Formula  Symmetry  Case  Functional  Remark  Result  experimental value
tetragonal O3W  No. 129  -  GGA-PBEsol  -  Voigt–Reuss–Hill shear modulus 99.99 GPa; E_VRH 254.6 GPa; second-order elastic constant C11 351.4 GPa; second-order elastic constant C12 207.4 GPa; second-order elastic constant C13 100.1 GPa  -
FeNi  No. 59  -  GGA-PBE  -  density of states N(E) averaged over approximately EF ± 0.4 eV 0.999 states/eV per atom; spin polarization ratio near the Fermi energy -40.61 %; max. atomic spin moment ms 2.527 μ_B  FeNi (alloy, Fm-3m): ordered moment = 2.6 μB (for Fe, neutron diffuse scattering)
SrGaAl2Si  P-3m1  -  PET-MAD-S 1.6 (machine-learned potential)  -  bulk modulus B0 54 GPa  -
ferrite (Fe)  -  -  MACE-MPA-0 (machine-learned potential)  -  Voigt–Reuss–Hill shear modulus 98.89 GPa; E_VRH 255.5 GPa; second-order elastic constant C11 292.3 GPa; second-order elastic constant C12 160.6 GPa; second-order elastic constant C44 129.8 GPa  shear modulus = 82 GPa (α bcc), Young's modulus = 210 GPa (α, 293 K), C11 = 242 GPa (bcc, extrapolated to 0 K), C12 = 141 GPa (α, single crystal), C44 = 116.6 GPa (α)
Fe3MnNi3Pd  No. 99  +1% [110] uniaxial strain  GGA-PBE  -  axial stress under uniaxial loading (tensile positive) 1.243 GPa  -
Al2BGaSb4  No. 6  -  MACE-MPA-0+D3(BJ) (machine-learned potential)  -  enthalpy of formation 0.1 eV per atom  -
ordered Cd0.25Zn0.75S  No. 8  12 GPa  PBE+D3(BJ)  -  direction-averaged hole mass mh (harmonic mean) 0.464 mₑ  -
C5Mo2TaW2  No. 156  4.5 GPa  PW91  -  density of states N(E) averaged over approximately EF ± 0.2 eV 0.282 states/eV per atom  -
InMnCl3  R3m  -  GGA-PBEsol  not the ground state  net spin moment 1.0 μ_B/atom  -
ordered Cd0.5Hg0.5Se0.25Te0.75  No. 6  -  SevenNet-0 (machine-learned potential)  -  volume per atom 35 Å³/atom  -
F10Ni3Sr2  No. 12  -  r²SCAN  -  net spin moment 0.0 μ_B/atom  -
BiNPb3  No. 221  -  WC  -  volume per atom 25 Å³/atom  -
HfNbO8Zr2  No. 115  (110)-plane biaxial strain: -3%  GGA-PBEsol  doubtful  density of states N(E) averaged over approximately EF ± 0.4 eV 0.247 states/eV per atom  -
WAs  P63mc  -  WC  -  volume per atom 17 Å³/atom  -
δ′-NbN  P63/mmc  at 10 GPa  GGA-PBEsol  -  volume per atom 10 Å³/atom  NbN (P63/mmc) at ambient pressure: volume = 10.55 Å³/atom (diffraction)
WMoS3Se  -  sheet, +0.8% uniaxial strain in its plane, at right angles to a shortest lattice vector  GGA-PBEsol  -  computed band gap 1.8 eV  -
GeC  R-3m  -  GFN1-xTB (tight binding)  -  second-order elastic constant C33 356.1 GPa; second-order elastic constant C44 71.15 GPa  -
ordered Ga0.875Al0.125N  No. 8  -  GGA-PBEsol  -  volume per atom 11 Å³/atom  -
Pb3HfNb2O9  Cmmm  +2.4% biaxial strain in the (001) plane  LAK  -  density of states N(E) averaged over approximately EF ± 0.4 eV 0.313 states/eV per atom  -
GeSiO4  Pmmm  -  MACE-MPA-0 (machine-learned potential)  -  volume per atom 9 Å³/atom  -
CrSe2  No. 194  (0001)-plane biaxial strain: -2%  r²SCAN+rVV10  without LO-TO splitting  ω_max(Γ) 414 cm^-1  -
AgCuLa2Si2  No. 187  -  LDA  -  density of states N(E) averaged over approximately EF ± 0.2 eV 0.644 states/eV per atom  -
CuOsZr2  No. 123  -1.6% [110] uniaxial strain  SevenNet-l3i5 (machine-learned potential)  doubtful: it relaxed to a cell whose proportions differ from the given one's by over 8%  strain energy 1.687 meV per atom; axial stress under uniaxial loading (tensile positive) -1.899 GPa  -
InGaAsSb  R3m  +3% biaxial strain in the (10-10) plane, other dimensions held  GGA-PBE  doubtful: it includes the strain energy of another functional's geometry  strain energy -8.972 meV per atom  -
ordered Mg0.5Cd0.5Te  No. 123  -1.5% [001] uniaxial strain  LDA  -  average strain perpendicular to the loading direction 0.381 %  -
HgMn4Pb  No. 187  (10-10)-plane biaxial strain: -1.2%  GGA-PBEsol  -  c 5.394 Å; calculated density 10.82 g/cm³; ⟨dNN⟩ 2.611 Å; distance from mercury to the closest atom in its first coordination shell 2.618 Å; largest Hg–ligand distance in the first coordination shell 2.953 Å; strain component in the direction normal to (10-10) 0.918 %  -
BaSrTi2O6  P4/mmm  P4/mmm order with 67% unlike pairs  PET-OMat-S+D3(BJ) (machine-learned potential)  -  relative energy E_rel (reference: Fm-3m ordering) -3.106 meV per atom  -
InCu7O4  C2/m  -  GGA-PBEsol  doubtful  transverse elastic wave velocity in the polycrystal 1.069 km/s  -
AlN3Sc2  No. 12  C2/m-ordered, unlike-pair fraction 44%  RPBE  doubtful: it includes the strain energy of another functional's geometry  enthalpy of formation -1.7 eV per atom  -
ordered Sn0.3125Ge0.0625Si0.625  No. 3  (100)-plane biaxial strain: -1%  GFN1-xTB (tight binding)  -  volume per atom 24 Å³/atom  -
AsIW  No. 187  -  LDA  -  volume per atom 21 Å³/atom  -
AlB3As4  Imm2  at 3 GPa  r²SCAN+D3(BJ)  -  computed band gap 0.0 eV  -